First-principles data

- ferroelectric orthorhombic zirconium dioxide, neutral Zr vacancy defect, 24 atoms/cell: GGA-PBE M_tot per cell 4 μB, highest spin magnetic moment among all atomic sites 0.757 μB
- WTiO4(100) slab (#119), 7.9 Å thick: GGA-PBE ⟨d_NN⟩ 1.897 Å, slab thickness between the outermost nuclei 6.871 Å, shortest interatomic distance 1.783 Å
- TaNbO5 (#6), neutral O vacancy defect (next to 2 Nb and 1 Ta), 28 atoms/cell: HSE06@PBE computed maximum gap around the Fermi energy 2.709 eV, computed E_gap (HOMO-LUMO) 1.130 eV
- CaHgSb (P-62m), (10-10) surface, 6.9 Å film: PBE+D3 (remark: doubtful: it includes the strain energy of another functional's geometry) surface energy per unit area 0.54 J m⁻²
- Mg5Cd (C2/m): GGA-PBE (remark: doubtful) electronic density of states near the Fermi level (within about 0.4 eV) 0.350 states/eV per atom
- WMoS2Se2 (#8), isolated sheet, 1-layer slab: PBE+D3(BJ) computed smallest direct gap 1.731 eV [experimental value: WMoS2Se2 (alloy, P63/mmc): optical gap 1.74 eV (nanostructure, UV-Vis absorbance)]
- InGaSb2 (Cm), (010) surface, 8.6 Å film: LDA workfunction 4.49 eV
- 3C-gallium phosphide(110) slab, 17.5 Å thick: HSE06@PBE computed smallest direct gap 2.418 eV [experimental value: bulk GaP (zincblende, F-43m): smallest direct gap 2.78 eV (300 K, at zone centre)]
- InAlAsSb (P3m1): LDA (remark: doubtful) electronic density of states near the Fermi level (within about 0.2 eV) 0.043 states/eV per atom
- quartz (silica) (#154), Sb substitutional on Si, 1-in-9 replacement: LDA cell length c 5.314 Å, ⟨d_NN⟩ (dopant site, 4-fold coordination) 1.963 Å, atomic volume change ΔΩ/Ω_0 6.544 %
- Al4As3P (P-43m), neutral Al vacancy, 32-atom cell: r²SCAN mean outward displacement of first-shell atoms from the defect site -0.012 Å, largest host-atom relaxation distance 0.170 Å
- Pt2S2SeTe (#156), neutral Pt antisite on the Se site, pure-element reservoirs, 24-atom supercell: rev-vdW-DF2 E_form 0.93 eV
- Al3Ni (#221): GGA-PBEsol direction-averaged Drude plasma frequency 7.434 eV, orientation-averaged ρλ product 7.003 10⁻¹⁶ Ω m², ΔE_mix vs. Fm-3m Al and Fm-3m Ni -200.4 meV per atom
- epsilon-Fe2N-type ditungsten carbide, S substitutional on C (site 1 of 2), 1-in-9 replacement: r²SCAN electronic density of states near the Fermi level (within about 0.4 eV) 0.499 states/eV per atom
- CoVP2 (P63/mmc), (11-20) surface, 4.9 Å film: GGA-PBE electronic density of states near the Fermi level (within about 0.2 eV) 0.536 states/eV per atom
- HfZrSi2O8 (#119): GGA-PBE volume 11.1 Å³/atom
- LuNi2Si2 (#139), neutral Lu antisite on the Ni site, biaxially strained by -1% in the (001) plane, supercell of 25 atoms, pure-element chemical potentials: WC (remark: doubtful: it includes the strain energy of another functional's geometry) E_form 2.76 eV
- 1T-SnSe2 (P-3m1), sheet, 5 layers: PBE0@PBE ionisation energy 6.64 eV
- NiAs-type nickel(II) telluride(11-20) slab (#194), 4.0 Å thick: r²SCAN workfunction 4.44 eV
- HfZr2TiNbN5 (#44): r²SCAN formation energy -1.80 eV/atom
- rhodium(III) sulfide, (0001) surface slab, thickness ~8 Å, In replacing the outermost Rh atoms: HSE06@PBE computed band-gap energy 2.01 eV
- PtPd3SiGe3 (#6), neutral native Ge interstitial, pure-element reservoirs, 32-atom supercell: r²SCAN (remark: doubtful: it includes the strain energy of another functional's geometry) E_form 2.79 eV
- 2H-silicon carbide: GGA-PBE volume 10.5 Å³/atom [experimental value: volume 10.34 Å³/atom (diffraction)]
- titanium monosilicide(010) slab (#65), 8.2 Å thick: GGA-PBE electronic density of states near the Fermi level (within about 0.2 eV) 0.875 states/eV per atom
- wurtzite cadmium telluride(10-10) slab, 12.1 Å thick: GGA-PBEsol electron affinity χ 4.09 eV [experimental value: CdTe (cubic, F-43m): electron affinity 4.28 eV]
- SrNb3O6 (#160), Ba substitutional on Sr, 1-in-7 replacement: GGA-PBE electronic density of states near the Fermi level (within about 0.4 eV) 0.433 states/eV per atom
- Ni3Sn(0001) slab (#194), 6.4 Å thick: optB88-vdW workfunction 4.71 eV
- InGa2Al3N6 (P1), Si substituting for Ga (site 2 of 2), 1 in 4: revPBE (remark: doubtful: it includes the strain energy of another functional's geometry) substitutional energy 0.11 eV
- yttrium orthoaluminate(11-20) slab (#167), 7.9 Å thick: GGA-PBEsol ionisation energy 6.49 eV
- CoNi3Si8 (#47): GGA-PBEsol electronic density of states near the Fermi level (within about 0.4 eV) 0.204 states/eV per atom
- copper(001) slab (#225), 5.4 Å thick: MACE-MPA-0 (machine-learned potential) surface energy per unit area 1.41 J m⁻² [experimental value: Cu (Fm-3m): mean surface energy 1.7 J/m² (approximate, solid-vapour)]
- HfNbAlC(10-10) slab (#164), 5.5 Å thick: r²SCAN (remark: doubtful: it includes the strain energy of another functional's geometry) surface energy per unit area 2.54 J m⁻²